Ba3Sb2O (Pbam) | HSE06 | theoretical min. direct gap: 1.01 eV
double perovskite Sr2CdTeO6 | HSE06 | theoretical min. direct gap: 3.62 eV [experiment: band gap 3.8 eV (powder, diffuse reflectance)]
La3GaO6 (Cmc21) | HSE06 | theoretical min. direct gap: 5.62 eV | theoretical band gap including spin-orbit coupling: 5.47 eV
Zn5SeS4 (P3m1) | HSE06 | theoretical min. direct gap: 2.79 eV
BiInTe (Pnma) | HSE06 | theoretical min. direct gap: 0.96 eV
Cu2Al6O5(BO3)4 (Cm) | HSE06 | theoretical min. direct gap: 4.15 eV
RbSnCl3 (R3c) | r2SCAN+rVV10 | theoretical min. direct gap: 3.51 eV
Ruddlesden-Popper SrLa2Al2O7 (I4/mmm) | HSE06 | theoretical min. direct gap: 4.73 eV | mass density: 6.14 g cm⁻³ | formation energy with respect to competing phases: 8 meV/atom
Al2SiTe (I-42d) | HSE06 | theoretical min. direct gap: 1.59 eV | theoretical band gap including spin-orbit coupling: 1.47 eV
MgCd3S4 (P-43m) | HSE06 | theoretical min. direct gap: 2.70 eV | theoretical band gap including spin-orbit coupling: 2.67 eV
VRe2O9 (P4/ncc) | HSE06 | theoretical min. direct gap: 3.64 eV
KFeAlH6 (P312) | HSE06 | theoretical min. direct gap: 3.56 eV